Simulation summary

According to DFT (PBEsol), Ga5Te6 in C2/m has a theoretical band gap of 0.00 eV.
According to revPBE0, Ag$_4$SF$_2$ in I4/mmm has a theoretical band gap of 2.87 eV.
At the r2SCAN+D3(BJ) level, Al2P4N3As3 in Amm2 (on the lattice of Al2B4N3As3) shows a theoretical band gap of 0.00 eV.
According to HSE06+D3(BJ), TaPtSe$_4$ in P$\bar{3}$m1 has a theoretical band gap of 0.00 eV.
According to hybrid DFT (HSE06), Ga2Al3AsSb4 in Cm (+2% uniaxial strain along [010], other dimensions held) has a theoretical band gap of 1.04 eV.
At the AM05 level, Cs$_2$CrClBr$_5$ in I4mm (ε$_{biax}$ = -2.4% in the (001) plane) shows a theoretical band gap of 0.00 eV.
According to DFT-LDA, AgAlSeSO8 in C2/m (C2/m order with 0% unlike pairs) has a theoretical band gap of 2.40 eV.
According to DFT (PBEsol), Rb$_2$PbHfSe$_4$ in P2/m (lattice parameters set to K$_2$PbHfSe$_4$ values) has a theoretical band gap of 0.38 eV.
At the hybrid DFT (HSE06) level, HfPtAu7 in Imm2 shows a theoretical band gap of 0.00 eV.
At the DFT (r2SCAN) level, gamma-MnS in P63mc (remark: not the ground state) shows a theoretical band gap of 0.82 eV.
At the optB86b-vdW+U level, Na2Mn3Cl8 in R-3m (spins parallel) shows a theoretical band gap of 3.90 eV.
According to DFT (PBEsol), NiPtSi$_4$ in P2$_1$2$_1$2 has a theoretical band gap of 0.00 eV.
According to DFT (PBEsol), ordered Sc$_{0.125}$Al$_{0.75}$Ga$_{0.125}$N in P3m1 (+3.6% [0001] uniaxial strain) has a theoretical band gap of 2.37 eV.
According to HISS, ordered Sr$_2$Ag$_3$Al$_{0.5}$Ga$_{0.5}$ in Fmm2 has a theoretical band gap of 0.00 eV.
At the sX-LDA level, Al$_2$InAs$_3$ in Cmc2$_1$ (+1.5% [001] uniaxial strain) shows a theoretical band gap of 1.48 eV.
At the hybrid DFT (HSE06) level, HgGaSe2 in I4/mcm shows a theoretical band gap of 0.00 eV.
According to DFT (r2SCAN), NiAg$_2$CuSn$_2$ in Immm has a theoretical band gap of 0.00 eV.
At the DFT (PBEsol) level, C$_3$Si in Pmma shows a theoretical band gap of 0.16 eV.
According to DD-PBE0, delafossite ScCuO2 in R-3m (+4.5% biaxial strain in the (11-20) plane) has a theoretical band gap of 3.45 eV. Experimentally, unstrained ScCuO2 (3-layer polytype, R-3m) has an optical gap of 3.88 eV (powder, UV-vis absorption spectra).
According to HSEsol, ordered PbSe$_{0.5}$Te$_{0.5}$ in R$\bar{3}$m has a theoretical band gap of 0.90 eV. Experiment gives PbSe0.5Te0.5 (alloy, Fm-3m) a band gap of 0.3 eV (300 K, optical gap).
According to hybrid DFT (HSE06), Ta$_3$WS$_6$ in R3 (uniaxially strained by +2.4% along [11$\bar{2}$0], zero transverse strain) has a theoretical band gap of 0.00 eV.
At the hybrid DFT (HSE06) level, Sr2HgAsSb in Cmc21 (+1% biaxial strain in the (001) plane) shows a theoretical band gap of 0.45 eV.
At the PBEsol+DMFT level, IrNi4 in I4/mmm shows a theoretical band gap of 0.00 eV.
At the hybrid DFT (HSE06) level, Sr3TiSnO7 in I4mm shows a theoretical band gap of 3.51 eV.